{"compound": "ordered W₀.₂₅Mo₀.₇₅C", "space_group": "Pmm2", "method": "SevenNet-0 (machine-learned potential)", "cell volume per atom [Å³/atom]": 10.5}
{"compound": "PbSrZr₂O₆", "space_group": "Amm2", "method": "MACE-MPA-0 (machine-learned potential)", "cell volume per atom [Å³/atom]": 15.1}
{"compound": "Li₂SnN₂", "space_group": "P3̄m1", "system": "+1% uniaxial strain parallel to [0001]", "method": "PBEsol", "cell volume per atom [Å³/atom]": 10.1}
{"compound": "Ga₂AlN₃", "space_group": "I4̄m2", "method": "PBE", "cell volume per atom [Å³/atom]": 11.7}
{"compound": "α-Sn2P2O7", "space_group": "P21/c", "method": "PBE", "cell volume per atom [Å³/atom]": 16.4, "measured": "Sn2P2O7 (P-1): volume 15.01 Å³/atom (93 K, diffraction)"}
{"compound": "Ti₁₂Zn₂TlSn", "space_group": "P6̄m2", "method": "MACE-MPA-0 (machine-learned potential)", "cell volume per atom [Å³/atom]": 17.3}
{"compound": "FeSi-type ruthenium monosilicide", "method": "PBEsol", "cell volume per atom [Å³/atom]": 12.9}
{"compound": "In₄GaP₃Sb₂", "space_group": "R3m", "method": "LAK", "cell volume per atom [Å³/atom]": 29.6}
{"compound": "W₅Mo₂N₇", "space_group": "P6̄m2", "system": "pressurized to 6 GPa", "method": "r2SCAN", "cell volume per atom [Å³/atom]": 10.1}
{"compound": "MoRu", "space_group": "P-6m2", "method": "vdW-DF-cx", "cell volume per atom [Å³/atom]": 14.3}
{"compound": "ordered Sc₀.₆In₀.₄N", "space_group": "I4/mmm", "system": "-1% biaxial strain parallel to (001)", "method": "PET-OMat-S (machine-learned potential)", "cell volume per atom [Å³/atom]": 12.0}
{"compound": "A15 V₃Ge", "system": "-4.5% biaxial strain parallel to (001)", "method": "PET-OMAD-S (machine-learned potential)", "cell volume per atom [Å³/atom]": 12.4, "measured": "unstrained V3Ge (Pm-3n): volume 13.69 Å³/atom (diffraction)"}
{"compound": "Hf₄AgCu", "space_group": "C2/m", "system": "-3% uniaxial strain parallel to [001]", "method": "MACE-MPA-0 (machine-learned potential)", "cell volume per atom [Å³/atom]": 19.5}
{"compound": "NaHg₃", "space_group": "Pm3̄m", "method": "PBEsol+D3(BJ)", "cell volume per atom [Å³/atom]": 21.5}
{"compound": "TaNbC", "space_group": "P3m1", "system": "-1.5% uniaxial strain parallel to [0001]", "method": "PBE", "cell volume per atom [Å³/atom]": 14.0}
{"compound": "lanthanum zinc titanate", "space_group": "R3̄", "method": "LDA", "cell volume per atom [Å³/atom]": 11.9, "measured": "La2ZnTiO6 (P21/c): volume 12.33 Å³/atom (diffraction)"}